Simulation summary

1. Bi$_{2}$Te$_{3}$ (dibismuth tritelluride), substitutional zinc impurity at the bismuth site in a sheet, 12.5% Zn substitution: r²SCAN (remark: doubtful: the moment doesn't fit the electron count, so bands are partly filled on this k-mesh) calculated max. energy gap near E$_{F}$ 1.290 eV, calculated energy of the lowest unoccupied state relative to the highest occupied state 0.000 eV
2. Co3PdSi4 [R3], neutral Si vacancy (next to 6 Co, 1 Pd and 6 Si), 32-atom cell: PBEsol (remark: doubtful) N(E) within ~0.4 eV of E$_{F}$ 0.360 states/eV per atom
3. PtSn4 [Ccce]: r²SCAN+SOC N(E) within ~0.2 eV of E$_{F}$ 0.290 states/eV per atom
4. rhombohedral ordered Mg$_{0.5}$Cd$_{0.5}$Te(11$\bar{2}$0) surface [R3m], slab thickness = 11.4 Å: SCAN conduction band minimum below the vacuum level 3.64 eV
5. tetragonal Fe$_{2}$YSi$_{2}$ [I4/mmm]: PBEsol lattice constant a 3.917 angstrom, c-axis length 9.441 angstrom [experiment: a = 3.91, c = 9.92 Å (powder)]
6. zinc aluminate spinel [Fd$\bar{3}$m]: PBE lattice constant a 8.177 angstrom [experiment: a = 8.088 Å (spinel, 298 K)]
7. rhombohedral ordered Sn$_{0.25}$Ge$_{0.75}$(11$\bar{2}$0) surface [R3m], H-capped slab of thickness 4.2 Å: LDA calculated smallest direct gap 2.045 eV
8. tetragonal NbN (niobium(III) nitride) [I4$_{1}$md], (110)-oriented surface, slab thickness = 7.2 Å: PBE ⟨d$_{NN}$⟩ 2.140 angstrom, film thickness (nucleus to nucleus) 6.055 angstrom, minimum atomic pair distance r$_{min}$ 2.101 angstrom
9. WC-type molybdenum monophosphide(11$\bar{2}$0) surface, slab thickness = 4.9 Å: PBE work function 4.71 eV
10. MoGe2, (001) film, about 8 Å thick: PBEsol N(E) within ~0.2 eV of E$_{F}$ 0.709 states/eV per atom
11. tetragonal SnPb$_{2}$Se$_{3}$ [I4/mmm]: r²SCAN+rVV10 (remark: doubtful: the gap is so narrow that the bands may be crossed or inverted) calculated E$_{gap}$ 0.14 eV [experiment: SnPb2Se3 (alloy, Fm-3m): band gap 0.1 eV (film, doped, 2 K, infrared Landau-level magneto-spectroscopy)]
12. tetragonal Al$_{11}$Ni$_{2}$TaTi$_{2}$ [P4mm], neutral titanium on the nickel site (next to 12 Al), 32-atom host supercell: PBE N(E) within ~0.4 eV of E$_{F}$ 0.493 states/eV per atom
13. tetragonal ZnO (zinc monoxide) [I4/mmm], substitutional iron impurity at the zinc site, 12.5% Fe-doped, under -0.8% (001) epitaxial strain: PBEsol (remark: doubtful: the moment doesn't fit the electron count, so bands are partly filled on this k-mesh) net spin magnetization integrated over the cell 4.139 μB, largest on-site spin moment 3.595 μB
14. MnAuZn2 [P4/mmm], (110) surface, 3.9 Å film: LDA (remark: doubtful: it includes the strain energy of another functional's geometry) surface energy per unit area 1.93 J/m2
15. ordered MoS$_{0.25}$Se$_{0.25}$Te$_{1.5}$, neutral tellurium on the molybdenum site (next to 2 Mo, 1 Se and 5 Te) in a sheet, 24-atom host supercell, chemical potentials taken from the elemental phases: PET-OMat-S (machine-learned potential) ΔE$_{f}$ 2.87 eV
16. hexagonal InMo$_{3}$Te$_{3}$ [P6$_{3}$/m], substitutional lead impurity at the indium site, 1/4 substitution: revPBE (remark: doubtful: it includes the strain energy of another functional's geometry) substitution energy E$_{sub}$ 0.70 eV